{"formula": "SbTeO", "sg": "I4/mmm", "xc": "HSE06", "cell volume per atom [Å^3/atom]": 22}
{"formula": "SrScPt2Ga4", "sg": "Amm2", "xc": "r2SCAN", "calculated Eg [eV]": 0.0}
{"formula": "ZnRuTi₂", "sg": "P4/mmm", "xc": "PBEsol", "Debye temperature from elastic constants [K]": 447.9}
{"formula": "TaTi₂Si₆", "sg": "C222", "xc": "PBEsol", "bulk elastic modulus [GPa]": 169}
{"formula": "ordered Zn₂AsI₀.₅Br₀.₅", "sg": "I-4", "xc": "HLE17", "calculated direct band gap [eV]": 1.934}
{"formula": "AuTa₄", "sg": "Fmmm", "case": "(010) in-plane biaxial strain of -1%", "xc": "r2SCAN+SOC", "N(E) within ~0.2 eV of EF [states/eV per atom]": 0.868}
{"formula": "TiLa₂SrO₆", "sg": "C2/m", "xc": "PBEsol", "cell volume per atom [Å^3/atom]": 14}
{"formula": "TiMo3CN3", "sg": "Pm-3m", "xc": "PBEsol", "cell volume per atom [Å^3/atom]": 10}
{"formula": "Ta3MoW4", "sg": "Cmmm", "xc": "PET-MAD-S 1.6 (machine-learned potential)", "Hill shear modulus [GPa]": 74.74, "Young's modulus (Voigt–Reuss–Hill average) [GPa]": 198.5, "Poisson's ratio (Hill)": 0.328, "polycrystalline longitudinal sound velocity [km s⁻¹]": 4.119, "shear sound speed (polycrystalline) [km s⁻¹]": 2.084, "Debye temperature from elastic constants [K]": 272.8}
{"formula": "SiN₂", "sg": "Pa-3", "xc": "N12", "calculated direct band gap [eV]": 5.944}
{"formula": "ZnBe₂PbSe₄", "sg": "Pm", "xc": "PBEsol", "remark": "without LO-TO splitting", "top zone-centre optical mode [cm-1]": 480}
{"formula": "RbScS2", "sg": "P63/mmc", "lab value": "RbScS2 (R-3m): volume = 23.98 Å³/atom (293 K, diffraction)", "xc": "PET-OMat-S (machine-learned potential)", "cell volume per atom [Å^3/atom]": 25}
{"formula": "GaF", "sg": "Imma", "xc": "PET-OMAD-S+D3(BJ) (machine-learned potential)", "remark": "without LO-TO splitting", "top zone-centre optical mode [cm-1]": 353}
{"formula": "TlNaSe₂S", "sg": "Cm", "xc": "SG4", "remark": "doubtful", "directional harmonic mean hole mass ⟨1/mh*⟩⁻¹ [m_e]": 0.445}
{"formula": "Rh₆Sc₂B", "sg": "Fm-3m", "xc": "PBEsol", "bulk elastic modulus [GPa]": 221}
{"formula": "ZrCo2BSi", "sg": "I4mm", "xc": "SevenNet-l3i5 (machine-learned potential)", "lowest optical-branch frequency at the BZ center (negative for an imaginary mode) [cm-1]": 151.5}